## La2O5Se2Ta2 (I4/mmm, No. 139)
MACE-MPA-0 (machine-learned potential) results
lowest optical phonon at the zone centre (negative if imaginary): 29.40 cm⁻¹

## silicon monophosphide (P-3m1, No. 164), neutral vacant P site, supercell size: 36 atoms
r2SCAN+D3(BJ) results
theoretical gap between filled and empty levels: 0.000 eV

## Ag3Cu (P4/mmm), (110) surface, 6.0 Å film
WC results
surface energy: 1.4 J/m2

## Au4GaSc2Zn (R-3m, No. 166), (10-10) facet, thickness t = 5.3 Å
HSE06 hybrid DFT results
theoretical band gap: 0.0 eV

## BaAl2O4 (Ama2)
HSE06 hybrid DFT results
volume: 15 Å³/atom
experiment: BaAl2O4 (P6322): volume = 14.82 Å³/atom (diffraction)

## CuFePt (Imm2, No. 44), (110) facet, thickness t = 8.6 Å
HISS results
density of states within about 0.2 eV of the Fermi level: 0.264 states/eV per atom
spin polarisation near the Fermi level: -3.37 %
largest spin moment on one atom: 3.562 μB

## GePt7 (Fm-3m, No. 225), neutral Ge on the Pt site (next to 12 Pt), supercell size: 32 atoms
rMS-RPBEl results
density of states within about 0.4 eV of the Fermi level: 0.834 states/eV per atom

## La5Si2Te (Fmmm), neutral Te vacancy, 32-atom cell, from the pure elements
DFT (PBEsol) results
formation energy: 4.1 eV